First-principles data

GaAl$_2$Sb$_3$ (P3m1), V$_\text{Al}$[0] (site 1 of 2), 24-atom cell, from the pure elements
functional: PBEsol
remark: doubtful
defect formation energy: 2.15 eV

Al$_3$GaP$_3$As (Amm2)
functional: PBEsol
E$_{form}$: -0.50 eV atom⁻¹

HfZrCo$_2$Ni$_2$Si$_4$ (C2/m)
functional: r2SCAN
E$_{form}$: -0.75 eV atom⁻¹

GeSiN$_2$O (Cm), Ge$_\text{Si}$[0], 30-atom cell, from the pure elements
functional: revTPSS
remark: doubtful: it includes the strain energy of another functional's geometry
defect formation energy: 3.20 eV

Si$_3$C (R3m), B$_\text{C}$, 25% B
functional: LDA
remark: doubtful
electronic density of states near the Fermi level (within about 0.4 eV): 0.167 states/eV per atom

In3P2As (C2221)
functional: PBE
E$_{form}$: -0.23 eV atom⁻¹

Al3Ag (Pm-3m), (111) surface, 11.6 Å film
functional: PBEsol
electronic density of states near the Fermi level (within about 0.2 eV): 0.426 states/eV per atom

potassium tantalate (Pm-3m), As$_\text{O}$, 1 in 24
functional: PBEsol
total magnetization of the cell: 1.002 Bohr magnetons
maximum atom-resolved spin moment: 0.363 Bohr magnetons

MgHgS$_2$ (R3m), (11-20) surface, 6.2 Å film
functional: PBE
surface energy: 0.37 J/m2

WMo$_2$ (Cmcm), (001) surface, 11.1 Å film
functional: EAM (force field)
surface energy: 2.32 J/m2

HfNbW2C3 (R3m)
functional: r2SCAN
remark: doubtful: it includes the strain energy of another functional's geometry
E$_{form}$: -0.41 eV atom⁻¹

MgZnSe$_2$ (P3m1), (11-20) surface, 8.3 Å film
functional: PW91
E$_{vac}$ − E$_{CBM}$: 3.79 eV

PtCuAl$_4$ (P4/mmm), (101) surface, 6.7 Å film
functional: PBEsol
electronic density of states near the Fermi level (within about 0.2 eV): 0.335 states/eV per atom

Hg$_6$STe$_5$ (P3m1), S$_\text{Hg}$[0] (site 1 of 6), 36-atom cell
functional: PBEsol
avg. 1NN radial relaxation around the defect (+ outward, − inward): -0.026 Å
max. displacement of host atoms: 0.559 Å

InAl6 (C2/m)
functional: PET-OMAD-S (machine-learned potential)
remark: without LO-TO splitting
highest-frequency Γ mode without LO–TO splitting: 299 cm^-1

Sb3AsSe3 (R3m), neutral Sb-on-Se antisite, 28-atom cell, from the pure elements
functional: LDA
remark: doubtful: it includes the strain energy of another functional's geometry
defect formation energy: 0.88 eV

silver tetrachloroaluminate (C2/m), 2D form, 3 layers
functional: LDA
E$_{vac}$ − E$_{CBM}$: 3.92 eV

Bi$_3$SbTe$_6$ (Cm), 2D form, 1 layer
functional: HSE06@PBE
E$_{vac}$ − E$_{CBM}$: 4.09 eV

In$_4$Se$_3$S (C2/m)
functional: PBE+D3(BJ)
electron effective mass: 0.09 m0

ScInN$_2$ (C2/m)
functional: PET-OMat-S (machine-learned potential)
remark: without LO-TO splitting
highest-frequency Γ mode without LO–TO splitting: 565 cm^-1

Ga2AlP2Sb (P3m1)
functional: PET-OMat-S (machine-learned potential)
c$_{44}$: 31.87 GPa
Hill-averaged Poisson ratio: 0.258
theoretical Vickers hardness (H$_v$, empirical model): 5.429 GPa
speed of sound (longitudinal, polycrystalline): 5.184 km/s
transverse acoustic velocity v$_T$ in polycrystalline form: 2.962 km/s
Debye temperature from elastic wave velocities: 341.4 K

IrCoSi4 (R-3m)
functional: PBE
electronic density of states near the Fermi level (within about 0.2 eV): 0.359 states/eV per atom

wurtzite silicon carbide, Li$_\text{i}$[0], under -0.75% of biaxial strain in the (0001) plane, 48-atom cell, Si-rich
functional: r2SCAN+D3(BJ)
remark: doubtful: it includes the strain energy of another functional's geometry
defect formation energy: 3.25 eV

GaSe (P-6m2), sheet, 4 layers
functional: HSE06@PBE
calculated bandgap: 1.81 eV
experiment: GaSe (monolayer, P-6m2): band gap = 3.5 eV (monolayer, film, scanning tunnelling spectroscopy)

CoCu$_2$ (P-3m1), (11-20) surface, 3.7 Å film
functional: PBEsol
electronic density of states near the Fermi level (within about 0.2 eV): 0.910 states/eV per atom
DOS spin polarization near E$_F$: -65.51 %
maximum atom-resolved spin moment: 1.876 Bohr magnetons

zirconium titanate (P2/c), (001) surface, 7.6 Å film
functional: rigid-ion Morse (force field)
surface energy: 1.44 J/m2

Mg$_3$ZnS$_4$ (Cmmm)
functional: mBJ
remark: doubtful
harmonic mean of the directional hole effective masses: 0.882 m0

Al$_5$GaP$_6$ (P31m)
functional: PET-OMat-S (machine-learned potential)
atomic volume: 20.9 Å3/atom

ZrZn2Cu4GeS8 (#38)
functional: PBEsol
E$_{form}$: -0.65 eV atom⁻¹

Hf$_4$TiSe$_{10}$ (C2/m), 2D form, 1 layer
functional: LDA
E$_{vac}$ − E$_{CBM}$: 5.55 eV

Ba2LaNbO6 (C2/m)
functional: PBE
atomic volume: 16.5 Å3/atom
experiment: volume = 15.61 Å³/atom (300 K, diffraction)

CoNi$_2$Al$_3$ (P-3m1), (10-10) surface, 14.0 Å film
functional: PBE
remark: doubtful: it includes the strain energy of another functional's geometry
surface energy: 2.13 J/m2